First-principles data

Q: What does DFT (LDA) give for zinc-blende AlP (+1.6% [001] uniaxial strain)?
A: The atomic volume is 20.2 Å³ per atom.

Task: estimate the DFT-PBE result for antiperovskite Sc$_3$InC in Pm-3m.
Answer: formation energy per atom -0.72 eV/atom

Q: What does DFT-PBEsol give for wurtzite CdTe?
A: The Debye temperature from elastic constants is 158.8 K.
Measurements on CdTe (sphalerite, F-43m) find a Debye temperature of 158 K (best fit to thermal property data).

Task: estimate the BLYP result for NaTl-type LiGa (remark: doubtful).
Answer: density of electronic states g(E) within roughly 0.4 eV on either side of the Fermi level 0.169 states/eV per atom

Q: What does MACE-MPA-0 (machine-learned potential) give for NbMoCSi in P3m1?
A: The bulk elastic modulus is 212 GPa.

Q: What does B3LYP give for ScGaN$_2$ in P3m1 ((0001) in-plane biaxial strain of +2%)?
A: The computed band-gap energy is 3.38 eV.

Task: estimate the vdW-DF-cx result for antifluorite Li$_2$Se (pressure: 6 GPa).
Answer: computed min. direct gap 3.926 eV

Task: estimate the PET-MAD-S 1.6 (machine-learned potential) result for TiMo$_2$ in I4/mmm.
Answer: Voigt–Reuss–Hill shear modulus 73.40 GPa, polycrystalline Young's modulus (Hill) 191.2 GPa, C$_{11}$ 296.4 GPa, C$_{12}$ 95.70 GPa, C$_{13}$ 105.7 GPa and C$_{33}$ 249.9 GPa

Task: estimate the DFT (LDA) result for K$_4$ZnAs$_2$ in R-3m ((0001) in-plane biaxial strain of +1%).
Answer: minimum optical phonon frequency ω$_{min}$ at the Γ point (imaginary modes negative) 35.47 cm-1

Task: estimate the DFT-PBE result for Hf$_2$TiSi$_3$ in P-3m1.
Answer: formation energy per atom -0.60 eV/atom

Q: What does DFT-PBEsol give for AlBP$_2$ in P3m1 (+1.5% [1-100] uniaxial strain)?
A: The computed min. direct gap is 1.078 eV.

Q: What does DFT-PBEsol give for zinc-blende BAs (pressure: 12 GPa)?
A: The Poisson's ratio (Voigt–Reuss–Hill average) is 0.200, the isotropic aggregate V$_P$ is 8.195 km/s, the isotropic aggregate V$_S$ is 5.021 km/s and the Debye temperature from elastic constants is 707.4 K.
As measured, BAs (F-43m) at ambient pressure has a Debye temperature of 668 K (single crystal, calorimetric, low-temperature heat capacity). As measured, BAs (cubic, F-43m) at ambient pressure has a Poisson's ratio of 0.22.

Task: estimate the HSE06@PBE result for GaInN$_2$ in R3m.
Answer: computed band-gap energy 1.17 eV
In experiments on In0.5Ga0.5N (alloy, wurtzite, P63mc), the band gap is 1.75 eV (film, 295 K, optical absorption).

Q: What does DFT-PBEsol give for Zn2SSe in P-4m2 (+1.5% biaxial strain in the (001) plane)?
A: The (001) out-of-plane strain is -1.836 %.

Q: What does PW91 give for AlZrC$_2$ in R-3m?
A: The density of electronic states g(E) within roughly 0.2 eV on either side of the Fermi level is 0.583 states/eV per atom and the average Fermi velocity is 4.348 10⁵ m/s.

Q: What does PBE+D4 give for C in Fd-3m (-0.8% uniaxial strain along [001])?
A: The harmonic average of the effective mass of holes over crystal directions is 0.338 m0, the E(ε) − E(0) is 1.186 meV atom⁻¹ and the σ (uniaxial, tension positive) is -8.426 GPa.
Measurements on unstrained C (diamond, Fd-3m) find a hole mass of 0.75 m_e (Hall effective mass).